First-principles data

| Compound | Space group | Case | Method | Remark | Result | experiment |
|---|---|---|---|---|---|---|
| CrTiCN | Cm | (001) biaxial strain, ε = +2.4% | LDA | - | electronic density of states near the Fermi level (within about 0.4 eV) 0.511 states/eV per atom; largest atomic spin magnetic moment 1.601 Bohr magnetons | - |
| ordered Ta0.5Nb0.5Co2 | P-3m1 | (0001) biaxial strain, ε = +1% | PBE | - | electronic density of states near the Fermi level (within about 0.4 eV) 1.473 states/eV per atom; spin polarization P close to the Fermi level -10.41 %; largest atomic spin magnetic moment 0.994 Bohr magnetons; E_strained − E_unstrained 2.444 meV atom⁻¹; mean biaxial stress (tension positive) 3.806 GPa | - |
| ordered Hf0.5Ti0.5VO4 | C222 | (010) biaxial strain, ε = -1.5% | PBE | - | electronic density of states near the Fermi level (within about 0.4 eV) 0.410 states/eV per atom; spin polarization P close to the Fermi level 94.69 %; largest atomic spin magnetic moment 0.987 Bohr magnetons | - |
| Hf2Ta3MoC6 | Cm | - | r2SCAN | - | electronic density of states near the Fermi level (within about 0.4 eV) 0.299 states/eV per atom | - |
| Nb3WO8 | Immm | -1.5% uniaxial deformation along [010], cell otherwise fixed | PBE | - | electronic density of states near the Fermi level (within about 0.4 eV) 0.451 states/eV per atom | - |
| ordered GeIn0.5Ga1.5S4 | C222 | keeping the Ge2BiGa3S8 lattice | PBEsol | - | electronic density of states near the Fermi level (within about 0.4 eV) 0.271 states/eV per atom | - |
| Ti5SnN6 | C2/m | +4.5% biaxial strain in the (001) plane, other dimensions held | LDA | - | electronic density of states near the Fermi level (within about 0.4 eV) 0.533 states/eV per atom | - |
| ordered Mo0.75W0.25O2 | P2/m | - | PBE | - | electronic density of states near the Fermi level (within about 0.4 eV) 0.352 states/eV per atom | - |
| W6CdSiSe6 | P-6 | - | PBE | - | electronic density of states near the Fermi level (within about 0.4 eV) 0.342 states/eV per atom | - |
| ordered PtGe0.375Si0.625 | Pm | +1% biaxial strain in (001), no Poisson relaxation | rSCAN | - | electronic density of states near the Fermi level (within about 0.4 eV) 0.257 states/eV per atom | - |
| C14 Laves phase TiFe2 | P63/mmc | -0.8% biaxial strain in the (0001) plane | r2SCAN | doubtful | electronic density of states near the Fermi level (within about 0.4 eV) 0.734 states/eV per atom; spin polarization P close to the Fermi level -10.02 %; largest atomic spin magnetic moment 2.027 Bohr magnetons | TiFe2 (P63/mmc): ordered moment = 1.4 μB (for Fe, the largest, on the 6h site, at 4 K) |
| ordered In1.5Al0.5AuSb3 | C222 | keeping the In3Ga2AlSb6 lattice | PBE+D3 | - | electronic density of states near the Fermi level (within about 0.4 eV) 0.483 states/eV per atom | - |
| YCu4Al8 | I4/mmm | - | PBE | - | electronic density of states near the Fermi level (within about 0.4 eV) 0.261 states/eV per atom | - |
| RhNiCuAl3 | Cmcm | - | r2SCAN+rVV10 | - | electronic density of states near the Fermi level (within about 0.4 eV) 0.359 states/eV per atom | - |
| TaNb2N3 | C2/m | at 10 gigapascals | LAK | - | electronic density of states near the Fermi level (within about 0.4 eV) 0.354 states/eV per atom | - |
| TiMoN2 | P3m1 | (10-10) biaxial strain, ε = -3% | PBEsol | - | electronic density of states near the Fermi level (within about 0.4 eV) 0.408 states/eV per atom; E_strained − E_unstrained 42.11 meV atom⁻¹; mean biaxial stress (tension positive) -23.38 GPa | - |